Simulation summary

We ran PBE on tetragonal ordered Hf0.75Zr0.25O2 [P-42m, no. 111] (+0.8% biaxial strain in the (001) plane) and found that its calculated Eg (direct) is 4.456 eV. We ran PBE+U on tetragonal Mg9GdPb4 [I4/mcm, no. 140] and found that its largest atomic spin magnetic moment is 7.100 μ_B. We ran SevenNet-l3i5 (machine-learned potential) on monoclinic Sr2HfTiN4 [C2/m, no. 12] and found that its arithmetic mean of the Voigt and Reuss shear moduli is 92.42 GPa and its Young's modulus (Voigt–Reuss–Hill average) is 226.6 GPa. We ran vdW-DF-C09 on SrGa2P2 [P63/mmc] and found that its ΔEf is -0.72 eV/atom. We ran PBEsol on orthorhombic RuTa2NbO8 [Cmmm, no. 65] and found that its volume is 11.4 Å³/atom. When orthorhombic ZrMo7Si8 [Pmmm, no. 47] is calculated with MACE-MPA-0 (machine-learned potential) (remark: doubtful: it relaxed to a cell whose proportions differ from the given one's by over 8%; without LO-TO splitting), the top zone-centre optical mode is 380 1/cm. We ran PBE on Ag [Fm-3m] (+3.6% uniaxial strain along [110]) and found that its volume is 18.0 Å³/atom. Experiment gives unstrained Ag (Fm-3m) a volume of 16.87 Å³/atom (diffraction). When orthorhombic Ba3ZrTi2O9 [Cmm2, no. 35] is calculated with PBEsol, the ΔEf is -3.28 eV/atom. When TiW6 [Fmmm] is calculated with EAM (force field), the lowest optical phonon frequency at Γ (imaginary shown as negative) is 44.39 1/cm. When IrSi [P213] is calculated with LDA, the lowest optical phonon frequency at Γ (imaginary shown as negative) is 119.0 1/cm. When orthorhombic In3GaPSb2As [Pmm2, no. 25] (-2% uniaxial strain along [001]) is calculated with PBEsol, the strain energy Es is 1.770 meV/atom and the uniaxial tensile stress (negative in compression) is -0.940 GPa. We ran LDA on cubic WO3 (tungstic oxide) [Pm-3m, no. 221] (+0.8% biaxial strain in the (110) plane) and found that its calculated Eg (direct) is 1.577 eV. Experiment gives unstrained WO3 (P21/c) a smallest direct gap of 3.5 eV (direct optical gap, photoelectrochemical). We ran PBE on a sheet of LiCuBr2 (+0.5% uniaxial strain in its plane, at right angles to a shortest lattice vector) and found that its calculated energy gap is 2.31 eV. We ran r2SCAN+rVV10 on tetragonal ZrTaF6 [I4/mmm, no. 139] and found that its volume is 17.7 Å³/atom. We ran rev-vdW-DF2 on TaReS4 [P-6m2] (on the lattice of TaReSe4) and found that its mean density of states in a window of roughly ±0.2 eV centred on EF is 0.667 states/eV per atom. We ran SCAN on hexagonal GdCo5 [P6/mmm, no. 191] and found that its mean density of states in a window of roughly ±0.2 eV centred on EF is 1.158 states/eV per atom, its DOS spin polarization near EF is -77.15 % and its largest atomic spin magnetic moment is 6.717 μ_B. We ran PET-OMat-S (machine-learned potential) on rhombohedral PtCu6 [R-3m, no. 166] and found that its bulk modulus B0 is 154 GPa. When ZnO (zinc(II) oxide) is calculated with LDA, the single-crystal elastic constant C33 is 233.0 GPa, the single-crystal elastic constant C44 is 35.56 GPa, the νH is 0.383, the longitudinal sound velocity vl (polycrystalline) is 6.008 km s⁻¹, the transverse sound velocity vt of the polycrystalline aggregate is 2.621 km s⁻¹ and the elastic-constant Debye temperature TD is 390.2 K. Measurements on it find a C33 of 210.9 GPa (single crystal), a C44 of 44.1 GPa (zincite, single crystal, 298 K), a Poisson's ratio of 0.351 (ceramic, 298 K, 0.5% porosity), a longitudinal speed of sound of 6.4 km/s (zincite), a transverse speed of sound of 2945 m/s, or 2.945 km/s (wurtzite) and a Debye temperature of 416 K (wurtzite, calorimetric, low-temperature limit). We ran HSE06@PBE on monoclinic BiSb3Se2Te4 [Cm, no. 8] (-1.6% biaxial strain in the (001) plane) (remark: doubtful: the step to a band edge, which was taken from another method's bands, may not hold here) and found that its calculated energy gap is 0.00 eV. We ran PBE on monoclinic Mg3CdCo2Te6 [Pm, no. 6] and found that its magnetization M is 0.44 Bohr magnetons per atom. We ran PET-OMat-S+D3(BJ) (machine-learned potential) on rhombohedral MgI2 (magnesium iodide) [R-3m, no. 166] (+3% biaxial strain in the (0001) plane, other dimensions held) and found that its lowest optical phonon frequency at Γ (imaginary shown as negative) is 60.76 1/cm. When tetragonal CsPb2Br5 [I4/mcm, no. 140] is calculated with LDA, the unit-cell edge length a is 8.268 angstrom, the c lattice constant is 14.54 angstrom, the mass per unit volume is 6.325 g/cm3 and the mean NN distance is 3.026 angstrom. When it is measured, a = 8.48, c = 15.25 Å (body-centered tetragonal, 300 K). When orthorhombic Ta2O5 (tantalum(V) oxide) [Cmmm, no. 65] is calculated with PBE, the volume is 14.1 Å³/atom. As measured, Ta2O5 (Pmmm) has a volume of 12.73 Å³/atom (diffraction). When trigonal CdHgSSe [P3m1, no. 156] is calculated with PBE0, the calculated Eg (direct) is 1.456 eV. We ran HSE06 on half-Heusler HfNiSi (+2.25% uniaxial strain along [001], other dimensions held) and found that its calculated energy gap is 0.79 eV. We ran PBE on alpha-tantalum hemicarbide (-1% biaxial strain in the (0001) plane) and found that its lowest optical phonon frequency at Γ (imaginary shown as negative) is 125.4 1/cm. We ran GW (G₀W₀@PBE) on t-zirconium oxide and found that its calculated energy gap is 5.49 eV. In the lab, ZrO2 (P42/nmc) shows a band gap of 5.8 eV (tetragonal). We ran SCAN on monoclinic TiNb2Mo5 [Cm, no. 8] and found that its calculated energy gap is 0.00 eV. When Th2Ag [I4/mcm] is calculated with PET-OMat-S (machine-learned potential), the arithmetic mean of the Voigt and Reuss shear moduli is 17.82 GPa, the Young's modulus (Voigt–Reuss–Hill average) is 49.32 GPa, the single-crystal elastic constant C11 is 93.11 GPa, the single-crystal elastic constant C12 is 74.25 GPa, the single-crystal elastic constant C13 is 49.26 GPa and the single-crystal elastic constant C33 is 106.6 GPa. We ran LDA on NbW2Ge3Si3 [I4mm] (+2% biaxial strain in the (100) plane) and found that its mean density of states in a window of roughly ±0.2 eV centred on EF is 0.265 states/eV per atom. We ran SevenNet-0 (machine-learned potential) on monoclinic SnGe2Se3 [Cm, no. 8] (+0.8% biaxial strain in the (001) plane) and found that its strain energy Es is 0.387 meV/atom and its ⟨σ∥⟩ (tension positive) is 0.293 GPa. We ran LAK on TiZrN2 [P-6m2] and found that its mean density of states in a window of roughly ±0.2 eV centred on EF is 0.293 states/eV per atom.